Computed values

With vdW-DF3-opt1, we obtain for Al3As2Sb (Imm2, #44) (remark: doubtful) a direction-averaged hole mass m_h (harmonic mean) of 0.227 mₑ. With TM, we obtain for CrP (Cmcm, #63) a cell volume per atom of 11 Å^3/atom. As measured, CrP (Pnma) has a volume of 12.47 Å³/atom (diffraction). With GAM, we obtain for LaPt2Ge2 (I4/mmm) a density of states within about 0.2 eV of the Fermi energy of 0.715 states/eV per atom. With LDA, we obtain for ordered Ta0.5Nb0.5Au5 (C2/m, #12) a density of states within about 0.4 eV of the Fermi energy of 0.703 states/eV per atom. With TASK, we obtain for ordered AlAs0.5Sb0.5 (Pmm2, #25) a direction-averaged hole mass m_h (harmonic mean) of 0.298 mₑ. Calculations on AuAlS2 (P2/c, #13) (uniaxially strained by +0.75% along [001]) with PET-OMat-S+D3(BJ) (machine-learned potential) yield a cell volume per atom of 19 Å^3/atom. With WC, we obtain for rock-salt MgS (Fm-3m, #225) (remark: without LO-TO splitting) a top zone-centre optical mode of 243 cm-1. Experimentally, it has a highest zone-centre phonon of 240 cm⁻¹ (infrared spectroscopy). With PET-OMat-S (machine-learned potential), we obtain for B2 NiMn (Pm-3m) (-0.8% uniaxial strain along [110]) a cell volume per atom of 12 Å^3/atom. In experiments on unstrained NiMn (Pm-3m), the volume is 13.23 Å³/atom (diffraction). With SevenNet-0 (machine-learned potential), we obtain for Hf4Fe (I4/m, #87) (at 6 gigapascals) a min. optical phonon freq. at Γ (imag. as negative) of 40.94 cm-1. Calculations on Te (P3_121, #152) with LDA (remark: doubtful: it relaxed to a cell whose proportions differ from the given one's by over 8%) yield a cell volume per atom of 31 Å^3/atom. In experiments on it, the volume is 34.00 Å³/atom (diffraction). With HSE06, we obtain for Ga4C3 (R-3m, #166) (biaxial ε_∥ = -0.8%, (0001) plane) a calculated minimum direct band gap of 2.201 eV, a strain energy of 2.136 meV/atom and a half-trace of the in-plane stress tensor (compression negative) of -3.524 GPa. Calculations on WMo2O8 (P-3m1) (+1.5% biaxial strain in the (0001) plane) with rVV10 yield a cell volume per atom of 16 Å^3/atom. Calculations on Fe2Pd2Al (R-3m) with PET-OMat-S (machine-learned potential) yield an elastic modulus C44 of 53.33 GPa, a Poisson's ratio from the Hill-averaged bulk and shear moduli of 0.344, a longitudinal sound velocity v_l (polycrystalline) of 4.967 km/s, a speed of sound (shear waves, polycrystal) of 2.421 km/s and a Debye temperature from elastic wave velocities of 338.6 K. Calculations on L12 NbRu3 (biaxial ε_∥ = -2.4%, (111) plane) with r²SCAN yield a length of lattice vector a of 3.831 Å, a density ρ of 11.71 g/cm^3, a ⟨d_NN⟩ of 2.672 Å, a smallest first-neighbour distance of niobium of 2.672 Å, a longest Nb–neighbour distance in the first coordination sphere of 2.745 Å and a lattice strain Δd/d_0 of the (111) planes of 1.582 %. With HSE06, we obtain for BaMnAs (P4/nmm, #129) (remark: doubtful: it relaxed to a cell whose proportions differ from the given one's by over 8%) a ΔE_f of -0.8 eV/atom. Calculations on Mn2Fe2Ni (I4mm, #107) (uniaxially strained by -0.5% along [001]) with MEAM (force field) yield a cell volume per atom of 12 Å^3/atom. Calculations on BeCdGe2As4 (I-4) with SevenNet-0 (machine-learned potential) yield a ΔE_f of -0.1 eV/atom. Calculations on KPt2P2 (I4/mmm, #139) with r²SCAN+SOC yield a ΔE_f of -0.5 eV/atom. With HSE06, we obtain for Y2ScCu (P4mm) a density of states within about 0.2 eV of the Fermi energy of 0.934 states/eV per atom and a mean Fermi velocity ⟨v_F⟩ of 2.911 10⁵ m/s. With EAM (force field), we obtain for Ti3Mo2 (R-3m, #166) an isotropic shear modulus μ (Hill approximation) of 67.55 GPa, a polycrystalline Young's modulus (Hill) of 175.4 GPa, an elastic modulus C11 of 257.3 GPa, an elastic modulus C12 of 103.3 GPa, an elastic modulus C13 of 78.73 GPa and an elastic modulus C33 of 268.0 GPa. With PET-OMAD-S (machine-learned potential), we obtain for SnSi5 (I-4m2, #119) (under uniaxial strain of +3% in the [001] direction, other dimensions fixed) a strain energy of 6.864 meV/atom and a stress along the uniaxial loading direction (positive for tension) of 3.329 GPa. Calculations on In2Al3As3P2 (R3m, #160) (biaxial ε_∥ = -0.5%, (0001) plane) with GFN1-xTB (tight binding) yield a cell volume per atom of 23 Å^3/atom. With HSE06, we obtain for HgSbP (P3m1, #156) a calculated band-gap energy of 0.0 eV. Calculations on C15 TaV2 (Fd-3m) (+0.8% biaxial strain in the (111) plane) with SCAN+rVV10 yield a cell volume per atom of 15 Å^3/atom. In the lab, unstrained TaV2 (Fd-3m) shows a volume of 15.29 Å³/atom (diffraction).